Experiment gives Al2O3 (R-3c) a longitudinal speed of sound of 11.2 km/s (α), a transverse speed of sound of 6.38 km/s (α-corundum structure, polycrystal, bulk density 3.974 g/cm3) and a Debye temperature of 1030 K (hexagonal). When α-alumina (space group No. 167) is calculated with revPBE, the speed of sound for longitudinal waves is 10.4 km s⁻¹, the speed of sound (shear) is 6.07 km s⁻¹ and the T_Debye is 964 K. We ran optB86b-vdW on cubic perovskite thallium manganese chloride (space group No. 221) and found that its volume is 24.4 A^3/atom. As measured, Ca2Ge (Pnma) has a = 7.734, b = 4.834, c = 9.069 Å (diffraction, on the paper's own axes). When dicalcium germanide (Ca2Ge) (space group No. 62) is calculated with r2SCAN+D3, the cell parameter a is 7.569 angstrom, the length of lattice vector b is 4.806 angstrom and the c-axis length is 8.956 angstrom. In experiments on CsGeBr3 (R3m), a = 7.899, c = 9.998 Å (powder X-ray diffraction). We ran PBEsol on rhombohedral cesium germanium bromide (space group No. 160) and found that its cell parameter a is 7.767 angstrom and its c-axis length is 9.661 angstrom. In the lab, K2CrO4 (Pnma) shows a = 5.92 Å (oP28, on the paper's own axes). When potassium chromate (K2CrO4) (space group No. 62) is calculated with rVV10, the cell parameter a is 7.632 angstrom, the length of lattice vector b is 5.853 angstrom and the c-axis length is 10.340 angstrom. As measured, MoBr3 (Pmmn) has a volume of 28.53 Å³/atom (diffraction). When molybdenum tribromide (MoBr3) (space group No. 59) is calculated with LAK, the volume is 30.9 A^3/atom. In experiments on SmScO3 (Pnma), the static permittivity is 24 (capacitance at room temperature). We ran LDA on perovskite samarium scandate and found that its static k value is 23.5. Measurements on Co2MnSn (Fm-3m) find a volume of 13.57 Å³/atom (diffraction). When L21 Co2MnSn is calculated with MS2, the volume is 12.9 A^3/atom. We ran PBEsol on Al1 La1 (space group No. 63) and found that its cell parameter a is 9.372 angstrom, its length of lattice vector b is 7.688 angstrom and its c-axis length is 5.653 angstrom. When β-cadmium tellurite is calculated with PBE0, the calculated smallest direct gap is 4.66 eV. Experimentally, GaSb (F-43m) has a zone-centre TO phonon of 230 cm⁻¹ (zincblende). When zinc-blende gallium antimonide (space group No. 216) is calculated with SCAN, the ωTO(Γ) is 223 1/cm. We ran vdW-DF3-opt2 on terbium iron garnet (Tb3Fe5O12) (space group No. 230) and found that its shear modulus of a randomly oriented polycrystal is 69.6 GPa, its isotropic Young's modulus is 182 GPa, its ν (polycrystalline) is 0.310, its C11 is 254 GPa, its C12 is 112 GPa and its C13 is 112 GPa. We ran r2SCAN on NiPS3 (space group C2/m) and found that its formation enthalpy is -0.42 eV atom⁻¹. When Tl2Hg3Te4 (space group C2/c) is calculated with OFR2, the formation enthalpy is -0.22 eV atom⁻¹. Experimentally, CeRu4P12 (Im-3) has a band gap of 0.08 eV (filled skutterudite, NMR). We ran mTASK on filled skutterudite CeRu4P12 (r²SCAN-relaxed geometry) and found that its calculated smallest direct gap is 0.57 eV. In experiments on SnS (Pnma), the formation enthalpy is -100 kJ/mol (298 K). We ran MACE-MPA-0 (a learned potential that was trained on PBE), at its own relaxed structure and not DFT's on alpha-tin monosulfide (space group No. 62) and found that its formation enthalpy is -0.45 eV atom⁻¹. We ran vdW-DF-cx on C14 Laves phase TiCr2 and found that its C33 is 308 GPa, its C44 is 57.7 GPa and its C66 is 90.5 GPa. Experiment gives LuRh2 (Fd-3m) a = 7.422 Å (diffraction). When C15 LuRh2 (space group Fd-3m) is calculated with LAK, the cell parameter a is 7.530 angstrom. We ran LDA on Ba1 Hg1 Se2 (space group No. 26) and found that its formation enthalpy is -1.18 eV atom⁻¹. We ran HSE06 with spin-orbit coupling on Ag2 I3 O11 V1 (space group No. 61) (cell and ions relaxed in r2SCAN+rVV10) and found that its calculated smallest direct gap is 2.07 eV. Measurements on CeS (Fm-3m) find a formation enthalpy of -459.4 kJ/mol, or -2.381 eV/atom (298 K). We ran r2SCAN+D4 on cerium monosulfide (CeS) (space group No. 225) and found that its formation enthalpy is -2.37 eV atom⁻¹. As measured, Ru (P63/mmc) has a C12 of 188 GPa (hcp, 300 K) and a C33 of 624 GPa. When hcp ruthenium (space group No. 194) is calculated with r2SCAN, the C12 is 201 GPa and the C33 is 693 GPa. In the lab, Cs2Cd3Te4 (Ibam) shows a band gap of 2.45 eV (direct). We ran DD-RSH-CAM with spin-orbit coupling on Cs2Cd3Te4 (space group Ibam) (on the r2SCAN+rVV10 structure) and found that its calculated smallest direct gap is 2.80 eV. In experiments on K2CuNbS4 (Fddd), the volume is 26.50 Å³/atom (diffraction). When K2CuNbS4 (space group Fddd) is calculated with HSEsol, the volume is 25.8 A^3/atom.